First-principles data

compound; space group; system; method; remark; calculated band gap [eV]; experiment
Ge3SiO8; #3; uniaxially strained by +3% along [100]; HSE06@PBE; -; 3.82; -
In2SiGeO7; #8; using the Y2SiGeO7 cell parameters; HSEsol; -; 3.36; -
TiO2; #180; -; HSEsol; -; 4.89; TiO2 (phase not stated): band gap = 3.0 eV (298 K)
SrTiO3; #160; -; DFT (r2SCAN); -; 2.53; SrTiO3 (perovskite): band gap = 3.2 eV (approximate value)
Sc2AlN3; #71; biaxially strained by -1.5% in the (001) plane; r2SCANh; -; 1.43; -
Sn3C5; #215; -; PBE+D3(BJ); -; 0.00; -
alpha-quartz SiO2; P3221; -; BLYP; -; 5.58; band gap = 9.0 eV (quartz, approximate)
Si4Ge3C; #215; -; DFT (r2SCAN); -; 0.00; -
W2Se3Te; #156; -; HSE06@PBE; -; 1.26; -
CaPbC2O6; R-3; -; DFT (r2SCAN); -; 4.62; -
CdZnO2; P3m1; -; LAK; -; 0.60; -
WMoS4; #187; -; hybrid DFT (HSE06); -; 1.48; WMoS4 (alloy, P63/mmc): band gap = 1.4 eV (photoluminescence at ambient conditions)
InGa5Al2Te8; #156; -; DFT (LDA); doubtful: the gap is so narrow that the bands may be crossed or inverted; 0.10; -
Pb2OF5; C2/m; -; DFT-PBEsol; -; 0.87; -
IrCo3; #187; biaxially strained by +1% in the (0001) plane; WC; -; 0.00; -
BaSnZr2O6; #123; -; HSE06@PBE; -; 4.29; -